Simulation summary

r2SCAN meta-GGA predicts that Co3CuAl4 [Pmmm] has a volume of 12 Å³/atom.

PET-OMat-S (machine-learned potential) predicts that MgHgZn8Se6Te4 [C2] has a formation energy of -0.6 eV/atom.

r2SCAN meta-GGA predicts that MgLa2SiSe6 [R-3] has a mean electron effective mass of 0.57 m_e.

DFT-LDA gives Sn4S2Se5Te [P3m1] a density of states within about 0.4 eV of the Fermi level of 0.198 states/eV per atom.

DFT-LDA predicts that WN [Pnma] (remark: doubtful: it includes the strain energy of another functional's geometry) has a formation energy of -0.6 eV/atom. As measured, WN (phase not stated) has a formation enthalpy of -24 kJ/mol, or -0.124 eV/atom.

HSE06 hybrid DFT predicts that PdAuCu2In8 [I4/mmm] (remark: without LO-TO splitting) has a highest zone-center phonon frequency of 168 cm-1.

MACE-MPA-0 (machine-learned potential) gives Sc2Rh4PbAl [P4/mmm] a bulk modulus of 159 GPa.

r2SCAN meta-GGA gives SrB6 (strontium hexaboride) [Pm-3m] (remark: doubtful: the gap is so narrow that the bands may be crossed or inverted) a computed smallest direct gap of 0.041 eV. Measurements on it find a band gap of 1.0 eV (cubic hexaboride (CaB6 type), 20 K, ARPES).

r2SCAN meta-GGA predicts that BaZn2As2 [P-3m1] has an onset of strong absorption (10 per μm) of 1.724 eV, a reflectance at 589 nm of 40.66 %, a refractive index at 589 nm of 4.052, a refractive index at 193 nm of 1.216 and an extinction coefficient at 193 nm of 2.354.

PET-MAD-S 1.6 (machine-learned potential) predicts that Ba2ZrTiN4 [P4mm] (remark: without LO-TO splitting) has a highest zone-center phonon frequency of 757 cm-1.

r2SCAN meta-GGA gives In3Ga2Sb5 [I-4m2] a computed band gap of 0.0 eV.

DFT (PBEsol) gives GaSb [Pa-3] (+1.6% biaxial strain in the (111) plane) a computed band gap of 0.0 eV. In experiments on unstrained GaSb (cubic, F-43m), the band gap is 0.72 eV (300 K).

PET-MAD-S 1.6 (machine-learned potential) gives Mg4Pd3Cd [R-3m] (remark: without LO-TO splitting) a highest zone-center phonon frequency of 275 cm-1.

DFT-LDA predicts that Ge2SiC [R-3m] (external pressure of 2 GPa) has a density of states within about 0.2 eV of the Fermi level of 0.204 states/eV per atom.

PBEsol+D3 predicts that AlInSi2Te6 [P312] has a shear modulus (Hill average) of 20.16 GPa, a Young's modulus (Hill average) of 50.71 GPa, an elastic constant C11 of 96.98 GPa, an elastic constant C12 of 30.14 GPa and an elastic constant C13 of 14.39 GPa.

r2SCAN meta-GGA predicts that VRhCoPt [Pmmm] (remark: doubtful: it includes the strain energy of another functional's geometry) has a formation energy of -0.4 eV/atom.

DFT (PBEsol) predicts that FePtCu [Imm2] (spins 120° spiral) has a mean distance to the nearest neighbour of 2.593 Å.

DFT (PBEsol) gives Zr2Nb5 [I4/mmm] a density of states within about 0.2 eV of the Fermi level of 1.509 states/eV per atom.

PET-MAD-S 1.6 (machine-learned potential) gives Ge3Sn3S4Se2 [C2/m] a lowest optical phonon at the zone centre (negative if imaginary) of -131.1 cm⁻¹.

HSE06 hybrid DFT gives Cd2HfTiO6 [R3] a lattice constant a of 5.375 Å, a lattice constant c of 14.97 Å, a density of 7.276 g/cm³, a mean distance to the nearest neighbour of 2.015 Å, a shortest distance from Hf to its first shell of neighbours of 2.017 Å and a longest distance from Hf to its first shell of neighbours of 2.140 Å.

BLYP gives Mg2Cu3ZnS6 [P2/m] a density of states within about 0.4 eV of the Fermi level of 0.361 states/eV per atom.

MACE-MPA-0 (machine-learned potential) gives Li2BaSiO4 (lithium barium orthosilicate) [I-42m] an elastic constant C44 of 32.59 GPa, a Poisson's ratio (Hill average) of 0.295, a longitudinal speed of sound in a polycrystal of 5.766 km/s, a transverse speed of sound in a polycrystal of 3.108 km/s and an elastic Debye temperature of 441.6 K.

HSE06 hybrid DFT gives Ta4Ru2NiAl9 [P4mm] ((001)-plane biaxial strain: -4.5%) a volume of 15 Å³/atom.

MACE-MPA-0 (machine-learned potential) predicts that SrTi3O7 [P21/m] (+2% uniaxial strain along [100]) has a volume of 13 Å³/atom.

r2SCAN meta-GGA predicts that PdTaF6 [Fm-3m] (external pressure of 2 GPa) has a volume of 19 Å³/atom.

MACE-MPA-0+D3(BJ) (machine-learned potential) predicts that Sc2AsPO6 [R3m] has a formation energy of -2.6 eV/atom.

r2SCAN+D3(BJ) gives TiWS2Se2 [P-3m1] an elastic constant C33 of 53.34 GPa, an elastic constant C44 of 10.88 GPa and a Poisson's ratio (Hill average) of 0.255.

OFR2 predicts that Ga2Sn4BiAs [Aem2] has a density of states within about 0.4 eV of the Fermi level of 0.149 states/eV per atom.

r2SCAN meta-GGA predicts that V3Co4Ge2Si2 [Immm] has a formation energy of -0.3 eV/atom.

DFT (PBEsol) predicts that BeHg3TeSe3 [Cm] has a volume of 27 Å³/atom.

OFR2 predicts that C2Si3 [Imma] (external pressure of 4.5 GPa) (remark: doubtful) has a density of states within about 0.2 eV of the Fermi level of 0.178 states/eV per atom.

r2SCAN meta-GGA predicts that CaCuF6 [C2/m] has a net magnetic moment of 0.1 μB/atom.